At the r²SCAN level, La$_3$RuSn (space group Pm-3m, cubic) shows a unit-cell parameter a of 5.432 angstrom, a ρ$_{calc}$ of 6.595 g/cc, a mean NN distance of 2.941 angstrom, a minimum distance from Ru to its nearest neighbors of 2.716 angstrom and a maximum distance from Ru to its first-shell neighbors of 2.716 angstrom. At the HISS level, ordered SrZr$_{0.5}$Ti$_{0.5}$O$_3$ (space group Fm-3m, cubic) shows a calculated smallest direct gap of 4.767 eV. According to HSE06, WMnSr2O6 (space group P21/c) (+2.4% biaxial strain in the (100) plane) (remark: not the ground state) has a net magnetization of 0.50 μB per atom. According to PBEsol, Sr$_2$AlNbO$_6$ (space group C2/m, monoclinic) (remark: without LO-TO splitting) has a maximum zone-center phonon frequency (no LO-TO splitting) of 835 cm-1. At the HSE06 level, ordered YGa$_{0.5}$Al$_{0.5}$N$_2$ (space group C2/m, monoclinic) (-0.5% uniaxial strain along [010]) shows a unit-cell parameter a of 10.39 angstrom, a lattice constant b of 3.220 angstrom, a lattice constant c of 5.613 angstrom, a ρ$_{calc}$ of 5.937 g/cc, a mean NN distance of 2.210 angstrom and a minimum distance from N to its nearest neighbors of 2.159 angstrom. According to MACE-MPA-0 (machine-learned potential), NiFe$_6$Ge$_6$ (space group Immm, orthorhombic) has a minimum optical phonon frequency ω$_{min}$ at the Γ point (imaginary modes negative) of -143.8 cm-1. At the optB86b-vdW level, CoPd$_2$PtSe$_6$ (space group R-3, rhombohedral) shows a DOS within ~0.2 eV of E$_F$ of 0.557 states/eV per atom. According to PBEsol, In3Ga4BSb8 (space group P3m1) (+2.4% uniaxial strain along [11-20]) has a calculated energy band gap of 0.00 eV. According to OFR2, Y$_3$Ni$_4$Pb$_4$ (space group Immm, orthorhombic) (remark: doubtful: it includes the strain energy of another functional's geometry) has an enthalpy of formation of -0.34 eV per atom. According to r²SCAN, Pt$_2$B (space group Pnnm, orthorhombic) (at 16 GPa) has a lattice constant b of 5.522 angstrom, a lattice constant c of 3.221 angstrom, a ρ$_{calc}$ of 17.90 g/cc, a mean NN distance of 2.125 angstrom, a minimum distance from Pt to its nearest neighbors of 2.125 angstrom and a maximum distance from Pt to its first-shell neighbors of 2.128 angstrom. At the PBEsol level, V$_2$GaSi (space group P6$_3$/mmc, hexagonal) (on the lattice of Ta2GaSi) shows a DOS within ~0.2 eV of E$_F$ of 1.018 states/eV per atom. At the MN15 level, SrAg$_2$SnS$_3$Se (space group P1, triclinic) shows a median optical excitation energy of 7.722 eV. At the PBEsol level, infinite-layer SrCuO2 (space group P4/mmm) shows a unit-cell parameter a of 3.904 angstrom, a lattice constant c of 3.423 angstrom, a ρ$_{calc}$ of 5.829 g/cc and a mean NN distance of 2.113 angstrom. Measurements on it find a = 3.926, c = 3.432 Å (powder). Measurements on SrCuO2 (Cmcm) find a density of 5.32 g/cm³ (single crystal, X-ray density). According to PBEsol, Sr2TaNbN2O4 (space group P4cc) (at 7.5 GPa) has a calculated smallest direct gap of 1.007 eV. According to r²SCAN+D3(BJ), ordered ZrPtSe$_{3.5}$Te$_{0.5}$ (space group P3m1, trigonal) has a unit-cell parameter a of 3.790 angstrom, a lattice constant c of 23.10 angstrom, a ρ$_{calc}$ of 7.241 g/cc, a mean NN distance of 2.621 angstrom, a minimum distance from Te to its nearest neighbors of 2.613 angstrom and a maximum distance from Te to its first-shell neighbors of 2.613 angstrom. At the LAK level, La$_2$PdPtGe$_2$N$_2$ (space group P-4m2, tetragonal) (remark: doubtful: it includes the strain energy of another functional's geometry) shows an enthalpy of formation of -1.01 eV per atom. At the PBEsol level, cubic SrFeO$_3$ (spins up-up-down) shows a mean NN distance of 2.055 angstrom. According to PET-OMat-S (machine-learned potential), Zr2PtIr3Si4 (space group P-4m2) (on the lattice of Zr2PtNi3Si4) has a compression modulus of 330 GPa. According to PET-OMat-S (machine-learned potential), TlVS$_2$O$_8$ (space group C2/m, monoclinic) has a mean atomic volume of 15.5 Å^3/atom. According to LDA, In$_3$NbP$_2$Cl$_2$ (space group Fmm2, orthorhombic) has a DOS within ~0.2 eV of E$_F$ of 0.121 states/eV per atom. At the rVV10 level, C5Cl2BrI2N (space group P21/c) shows a minimum optical phonon frequency ω$_{min}$ at the Γ point (imaginary modes negative) of 16.06 cm-1. According to HSE06, MgZnS2 (space group Pmc21) (-3.6% uniaxial strain along [010], other dimensions held) has a mean NN distance of 2.345 angstrom, a minimum distance from S to its nearest neighbors of 2.319 angstrom and a maximum distance from S to its first-shell neighbors of 2.425 angstrom. At the PBEsol level, Ge3Si4C3 (space group R3m) (at 6 GPa) shows a mean atomic volume of 14.0 Å^3/atom. At the PET-MAD-S 1.6 (machine-learned potential) level, MgSc$_2$Se$_2$Te$_2$ (space group C2, monoclinic) shows a minimum optical phonon frequency ω$_{min}$ at the Γ point (imaginary modes negative) of 48.36 cm-1. According to MACE-MPA-0 (machine-learned potential), Cu$_2$HgSiSe$_4$ (space group I-42m, tetragonal) has an enthalpy of formation of -0.30 eV per atom. According to r²SCAN+D3(BJ)-ATM, C$_{10}$H$_{10}$Cl$_2$ZnN$_6$O$_2$ (space group P-1, triclinic) has an effective mass of electrons of 4.34 mₑ. At the AM05 level, Zn$_3$SnSe$_2$Te$_2$ (space group P4/mmm, tetragonal) shows a DOS within ~0.2 eV of E$_F$ of 0.226 states/eV per atom. According to PBEsol, Nb$_2$SB MAX phase has a ρ$_{calc}$ of 6.888 g/cc, a mean NN distance of 2.330 angstrom, a unit-cell parameter a of 3.329 angstrom, a lattice constant c of 11.49 angstrom and an average nearest-neighbor distance at the 6-coordinate B site of 2.251 angstrom. Measurements on Nb2SB (P63/mmc) find a = 3.335, c = 11.55 Å (293 K, powder XRD). At the r²SCAN level, Pb$_7$SnTe$_8$ (space group Fm-3m, cubic) shows a mean atomic volume of 34.6 Å^3/atom. At the r²SCAN level, Ba$_2$RuBiO$_6$ (space group Fm-3m, cubic) (remark: not the ground state) shows a net magnetization of 0.30 μB per atom. According to PBEsol, Fe$_2$Ru$_9$Cu (space group P4/mmm, tetragonal) (-1.5% biaxial strain in the (001) plane) has a calculated energy band gap of 0.00 eV. At the AM05 level, Bi9Se4S2 (space group P-1) shows a DOS within ~0.4 eV of E$_F$ of 0.404 states/eV per atom.